Computed values

GGA-PBEsol predicts that monoclinic Al3In2N4Sb (Cm, monoclinic) has a cell volume per atom of 14.7 Å3/atom.

GGA-PBEsol predicts that rhombohedral Ca3Rh6SrZn2 (R3m, rhombohedral) has a cell volume per atom of 17.6 Å3/atom.

PET-MAD-S 1.6 (machine-learned potential) predicts that orthorhombic CsHgLiTe2 (Cmme, orthorhombic) has a cell volume per atom of 37.0 Å3/atom.

TM predicts that monoclinic AsH2PRa2 (Pm, monoclinic) has a cell volume per atom of 27.1 Å3/atom.

GGA-PBEsol gives PbRuF6 (R-3) a cell volume per atom of 16.5 Å3/atom.

GGA-PBEsol predicts that tetragonal Cl2MnO2Sr2 (I4/mmm, tetragonal) (uniaxially strained by +1.6% along [001]) has a cell volume per atom of 17.8 Å3/atom.

rVV10 gives hexagonal AlS (P63/mmc, hexagonal) (pressurized to 1.5 GPa) a cell volume per atom of 21.3 Å3/atom.

GGA-PBEsol gives monoclinic Cs3In2O6Tl (C2/m, monoclinic) a cell volume per atom of 17.1 Å3/atom.

DFT-LDA gives NbOI2 (C2) (remark: doubtful) a cell volume per atom of 25.8 Å3/atom.

r²SCAN+D3(BJ) gives 1T-HfS2 (P-3m1) (at 6 GPa) a cell volume per atom of 19.8 Å3/atom.

SevenNet-0 (machine-learned potential) predicts that monoclinic Ge3Si3Sn2 (Pm, monoclinic) has a cell volume per atom of 25.0 Å3/atom.

GGA-PBEsol gives tetragonal Cu2Ge4HfTi (P4mm, tetragonal) a cell volume per atom of 15.2 Å3/atom.

optB88-vdW gives orthorhombic AsPdSr (Cmcm, orthorhombic) a cell volume per atom of 24.3 Å3/atom.

HSE predicts that monoclinic Cd4Mg2SSe4Te (C2/m, monoclinic) (biaxial ε∥ = -2.25%, (001) plane) has a cell volume per atom of 22.0 Å3/atom.

MACE-MPA-0 (machine-learned potential) gives orthorhombic BaCaCu4Si4 (Cmmm, orthorhombic) a cell volume per atom of 17.9 Å3/atom.

r²SCAN predicts that orthorhombic Al5As6Ga (C222, orthorhombic) has a cell volume per atom of 22.9 Å3/atom.

HSE predicts that rhombohedral CuSr (R-3m, rhombohedral) (uniaxially strained by -2% along [0001]) has a cell volume per atom of 31.8 Å3/atom.

GGA-PBEsol gives tetragonal Mn3Pt2 (P4/mmm, tetragonal) (remark: not the ground state; doubtful) a cell volume per atom of 13.6 Å3/atom.

PET-OMAD-S (machine-learned potential) predicts that tetragonal Cu2IrZn (P4/mmm, tetragonal) has a cell volume per atom of 12.4 Å3/atom.

GGA-PBEsol predicts that trigonal F6LiRbTe (P312, trigonal) has a cell volume per atom of 17.9 Å3/atom.

r²SCAN gives tetragonal CaNPt (P42/mmc, tetragonal) (biaxial ε∥ = +1.5%, (110) plane) a cell volume per atom of 17.1 Å3/atom.

HSE predicts that SnGe4Pb (Imm2) (at 3 GPa) has a cell volume per atom of 26.3 Å3/atom.

GGA-PBEsol predicts that monoclinic Au9NiPt2 (C2/m, monoclinic) (biaxial ε∥ = +1.5%, (001) plane) has a cell volume per atom of 16.3 Å3/atom.

GGA-PBEsol gives tetragonal AuCu5Ga2 (I4/mmm, tetragonal) a cell volume per atom of 12.9 Å3/atom.

r²SCAN+rVV10 predicts that tetragonal Al6MoZr (P4/mmm, tetragonal) has a cell volume per atom of 15.9 Å3/atom.

MS2 gives tetragonal Al2AsSb (P-4m2, tetragonal) (uniaxially strained by -1.5% along [110]) a cell volume per atom of 25.9 Å3/atom.

HSE predicts that trigonal AlGa2Ni2 (P-3m1, trigonal) (biaxial ε∥ = -0.5%, (0001) plane) has a cell volume per atom of 13.4 Å3/atom.

HSE predicts that tetragonal AgCuMgSnTe4 (I-4, tetragonal) (uniaxially strained by -1% along [001]) has a cell volume per atom of 31.8 Å3/atom.

PBEsol+D3 gives rhombohedral BaSrTe2 (R-3m, rhombohedral) (uniaxially strained by +3% along [11-20]) a cell volume per atom of 38.4 Å3/atom.

r²SCAN gives TiV3C2P2 (P3m1) a cell volume per atom of 11.4 Å3/atom.

GGA-PBEsol gives trigonal HfNi2P2 (P-3m1, trigonal) a cell volume per atom of 13.9 Å3/atom.

PET-MAD-S 1.6 (machine-learned potential) predicts that α-Ti (P63/mmc, hexagonal) (uniaxially strained by -1% along [0001]) has a cell volume per atom of 17.3 Å3/atom. In experiments on unstrained Ti (P63/mmc), the volume is 17.64 Å³/atom (diffraction).